DFT results

1. InBi in Pmmn: PBEsol density of states at the Fermi level 0.439 states/eV per atom, mean Fermi velocity 10.49 10⁵ m/s
2. PbSn in Pm-3m: r²SCAN+rVV10 formation energy 0.12 eV per atom
3. TaPt2Te6 in C2/m, at 1.5 GPa: r²SCAN+D3(BJ) volume 25.8 Å³ per atom
4. zinc blende HgSe in F-43m, -1.2% biaxial strain in the (111) plane: PBEsol lowest optical phonon at the zone centre (negative if imaginary) 130.9 cm⁻¹
5. Ni, spins alternating (001) planes: r²SCAN calculated band gap 0.00 eV; vs observed: Ni (Fm-3m): band gap = 0 eV (a metal, no gap)
6. K3Ta2NbO9 in P4/mmm, +2.25% shear strain between [100] and [001]: PBEsol mean distance to the nearest neighbour 2.151 Å, shortest distance from Ta to its first shell of neighbours 1.992 Å, longest distance from Ta to its first shell of neighbours 1.993 Å
7. SnPb2Se2Te in Immm: MACE-MPA-0 (machine-learned potential) volume 31.1 Å³ per atom
8. NaCaP in P-62m: PBEsol lowest optical phonon at the zone centre (negative if imaginary) 130.7 cm⁻¹
9. W2RuFe3 in Ama2: MACE-MPA-0 (machine-learned potential) volume 12.8 Å³ per atom
10. In2AlPAs2 in Cm, +0.8% uniaxial strain along [010]: LDA hole mass (harmonic mean over directions) 0.123 m_e, energy relative to the unstrained cell 0.393 meV/atom, uniaxial stress, positive in tension 0.732 GPa
11. CsMoF3 in Pm-3m: LDA magnetic moment 0.40 μB per atom
12. CoNiGeSi in Pmc21: PBEsol volume 12.3 Å³ per atom